According to r2SCAN+rVV10, double perovskite YNaCs2Br6 has a bulk modulus B of 21 GPa.

At the r2SCAN+rVV10 level, orthorhombic TaHfB2 [Amm2, #38] shows an E_form of -0.85 eV per atom.

According to r2SCANh, orthorhombic AuNa2Sb [Cmcm, #63] has a cell volume per atom of 25.7 Å3/atom. When AuNa2Sb (Cmcm) is measured, the volume is 25.62 Å³/atom (diffraction).

According to r2SCAN, orthorhombic Nb3CaO6 [Immm, #71] has a calculated density of 5.65 g cm⁻³, a ΔE vs. competing phases of 12 meV/atom and an atomisation energy per atom of 6.72 eV per atom.

At the r2SCAN level, a (120)-oriented surface of orthorhombic MgLi2SiSe4 [Pmn21, #31] shows a surface energy γ of 0.29 J/m2.

According to r2SCAN, a (10-13)-oriented surface of hexagonal SnAgCu2 [P63/mmc, #194] has an electron work function of 4.60 eV.

At the HSE06 level, NaBi5Ta4O18 [Cm] shows an E_form of -2.14 eV per atom.

According to r2SCAN+rVV10, BaLaAgSe3 [Cmcm] has an E_form of -1.86 eV per atom.

According to HSE06, tetragonal UNa2GeO6 [P42/m, #84] has a computed minimum direct energy gap of 4.48 eV and a computed SOC-corrected band gap of 4.19 eV.

According to r2SCAN, a (110)-oriented surface of cubic Co2FeMn [Fm-3m, #225] has an electron work function of 4.71 eV.

At the r2SCANh level, B20 FeSi shows an E_form of -0.15 eV per atom. Experimentally, FeSi (P213) has a formation enthalpy of -18.38 kcal/mol (298 K).

At the r2SCAN+rVV10 level, orthorhombic Fr3As2Cl9 [Pnma, #62] shows a calculated density of 4.46 g cm⁻³ and a ΔE vs. competing phases of -54 meV/atom.

According to r2SCAN, hexagonal IrB3 [P63/mmc, #194] has a bulk modulus B of 298 GPa.

At the HSE06 level, triclinic TiNi8Gd7O16 [P-1, #2] shows a computed bandgap of 1.43 eV.

At the r2SCAN level, cubic V7Ge [Im-3m, #229] shows a calculated density of 6.73 g cm⁻³, a ΔE vs. competing phases of 28 meV/atom, an atomisation energy per atom of 4.75 eV per atom and a total DOS at the Fermi energy of 0.86 per eV per atom.

At the r2SCAN level, orthorhombic In3Pd [Cmcm, #63] shows a cell volume per atom of 21.7 Å3/atom.